Simulation summary

| Crystal | Symmetry | Case | Method | Remark | Magnetic moment [Bohr magnetons per atom] | observed |
|---|---|---|---|---|---|---|
| strontium nickel molybdate | No. 225 | - | LDA+U | - | 0.20 | - |
| ScMn6Sn6 | No. 191 | - | RPBE | - | 1.01 | - |
| Ti4CrN5 | No. 166 | at 6 GPa | WC | - | 0.20 | - |
| VSnTe4 | No. 10 | - | r2SCAN+rVV10 | - | 0.22 | - |
| MnNi2Zn | No. 47 | - | WC | - | 1.08 | - |
| rhombohedral BFO | No. 161 | +2% uniaxial strain along [0001] | SCAN | - | 0.00 | BiFeO3 (perovskite): saturation moment per atom = 0.01 μB (in a saturating field, 5 K, weak ferromagnetism of canted antiferromagnet, epitaxial film, SQUID magnetometry) |
| Cr3GaN | No. 221 | on the lattice of Co3GaN | WC | - | 0.00 | - |
| Li2CdV2O7 | No. 139 | - | PBE+U | - | 0.00 | - |
| MnRuAs | No. 189 | +3% biaxial strain in the (0001) plane, other dimensions held | LAK | - | 1.50 | unstrained MnRuAs (P-62m): net moment = 1.32 μB/atom (from the saturation magnetisation) |
| BiNiO2S | P4mm | - | HSEsol | - | 0.20 | - |
| NaLaMn2O6 | No. 123 | - | DFT-PBEsol | not the ground state | 0.60 | - |
| chromium disulfide | No. 227 | spins alternating (001) planes | DFT (LDA) | - | 0.00 | - |